{"formula": "orthorhombic Hf5Au", "sg": "Cmmm", "xc": "GGA-PBEsol", "lowest optical phonon frequency at Γ (imaginary shown as negative) [1/cm]": 62.89}
{"formula": "AlB2-type vanadium diboride", "sg": "P6/mmm", "case": "uniaxial strain ε = +1.5% along [0001]", "xc": "LDA", "average volume per atom [Å³ per atom]": 7.6, "experimental value": "unstrained VB2 (P6/mmm): volume = 7.93 Å³/atom (295 K, diffraction)"}